Computed values

With DFT-HSE06, we obtain for InAlSe₂ in #122 (pressurized to 2 GPa) a relative change in volume ΔV/V0 of -7.252 %.
With DFT-HSE06, we obtain for Cd₃HgSe₄ in #221 an electronic DOS in a window of about ±0.2 eV centered on the Fermi energy of 0.151 states/eV per atom.
With DFT-HSE06, we obtain for BeHgZn₃Se₅ in #44 a calculated energy gap of 1.88 eV.
Calculations on C₃H₃N₃S₃ in #2 (pressurized to 2 GPa) with r2SCAN+D3(BJ) yield a unit-cell parameter a of 6.969 Å, a lattice parameter b of 8.693 Å, a cell parameter along the c axis of 11.03 Å, a theoretical density of 2.039 g/cm³, a mean nearest-neighbour distance of 1.265 Å and a minimum first-shell distance around H of 1.024 Å. In experiments on C3H3N3S3 (P-1), a = 6.969, b = 8.807, c = 11.356 Å (single crystal, 173 K, single-crystal X-ray diffraction, on the paper's own axes).
Calculations on CrSeBr in C2/m (spins parallel) with LDA+U yield a net spin moment of 1.00 Bohr magnetons per atom.
Calculations on Ta3NbW2Ag2 in Pmm2 (at 6 GPa) with DFT-r2SCAN yield an atomic volume of 16.8 Å^3/atom.
With DFT-r2SCAN, we obtain for AgAlSe₂O₈ in #12 a ΔHf of -1.19 eV atom⁻¹.
With DFT-r2SCAN, we obtain for TaRhPdZn in I-4m2 an atomic volume of 14.8 Å^3/atom.